DFT results

Compound  Space group  Case  Theory  Remark  Result  experiment
ilmenite TiMgO3  -  start: r²SCAN  G0W0@r2SCAN  -  lowest direct E_g^QP (G0W0 from r2SCAN) 5.93 eV; G₀W₀/r²SCAN gap difference E_g(direct) − E_g(fundamental) 0.02 eV  band gap 3.7 eV (geikielite)
tetragonal ZnLa2BaS5  I4/mcm, No. 140  -  r2SCAN  -  volume 24 Å^3/atom  volume 24.20 Å³/atom (diffraction)
tetragonal CeSbS  P4/nmm, No. 129  -  r2SCAN+rVV10  the magnetic order is undecided  largest atomic magnetic moment 0.96 μB; saturation magnetic polarisation J_s 0.00 T; magnitude of the spin polarization at the Fermi level 0.00 %  -
(100)-oriented tetragonal NbTl2OF5 surface  I4mm, No. 107  -  r2SCAN+rVV10  the crystal distorts in a learned potential  electron affinity χ from a semilocal functional 3.20 eV; semi-local DFT ionization potential (IP) 7.97 eV  -
α-Mo2ZrO8  -  -  r2SCAN+rVV10  -  E_form -2.5 eV atom⁻¹  -
Dy2AuZn16  R3m  (01-11) surface  r2SCAN  -  surface energy per unit area 1.2 J m⁻²  -
tetragonal Co2B  I4/mcm, No. 140  -  r2SCAN+rVV10  -  largest atomic magnetic moment 1.42 μB; saturation magnetic polarisation J_s 1.21 T; magnitude of the spin polarization at the Fermi level 47 %; E(lowest non-FM order) − E(FM) 46 meV per magnetic atom  ordered moment 0.764 μB (for Co, saturation magnetization), saturation moment per atom 0.507 μB (Al2Cu type, bulk magnetic measurements)
cubic Cu3N  -  -  r2SCAN  -  magnetic moment per atom 0.0 μB/atom  -
MgPt2  I41/amd  -  r2SCAN  -  D_calc 14.93 g/cm^3; formation energy ΔE_cp relative to the most competing phases 0 meV atom⁻¹; cohesion energy 5.08 eV atom⁻¹; total DOS at the Fermi energy 0.37 per eV per atom  -
orthorhombic Zr3Ca5F22  P21212, No. 18  -  HSE06  -  theoretical direct band gap 7.79 eV  -
(001)-oriented C38-type AlMnGe surface  -  -  r2SCAN  on (001), C next to Al, H to Ge  CH4 dissociated-state energy with the fragments next to each other (r2SCAN meta-GGA) 0.21 eV  -
hexagonal PtTbAs  P63/mmc, No. 194  -  r2SCAN  -  D_calc 11.74 g/cm^3; formation energy ΔE_cp relative to the most competing phases -34 meV atom⁻¹; total DOS at the Fermi energy 0.23 per eV per atom  -
cubic Ag32VSc31  Im-3m, No. 229  -  r2SCAN  -  shear elastic modulus 31 GPa; tensile modulus 83 GPa  -
monoclinic ReHf15O32  Cm, No. 8  -  r2SCAN  the magnetic order is undecided  largest atomic magnetic moment 1.38 μB; saturation magnetic polarisation J_s 0.07 T; E(lowest non-FM order) − E(FM) 0.0 meV per magnetic atom  -
triclinic Zn2Cu6Ge  P-1, No. 2  -  r2SCAN  -  shear elastic modulus 32 GPa; tensile modulus 88 GPa  -
(011)-oriented triclinic ZnCu2GeTe3S surface  P1, No. 1  -  r2SCAN  -  surface energy per unit area 0.4 J m⁻²  -